{"compound": "ScCu3Al2", "space_group": "#194", "system": "(11-20) face", "method": "r²SCAN", "E_surf [J m⁻²]": 1.5}
{"compound": "K2AgNbS4", "space_group": "#70", "observed": "volume = 27.62 Å³/atom (diffraction)", "method": "r²SCAN+rVV10", "volume per atom [Å³/atom]": 27}
{"compound": "MgZn2Te3", "space_group": "Cc", "method": "r²SCAN+rVV10", "r2SCAN Boltzmann-transport lattice thermal conductivity κl along the best-conducting direction at 300 K [W m⁻¹ K⁻¹]": 12.63}
{"compound": "ZnIn2SnO6", "space_group": "#146", "method": "r²SCAN", "r²SCAN minimum phonon wavenumber (q = 0 optical modes and cell-doubling modes) [1/cm]": 83}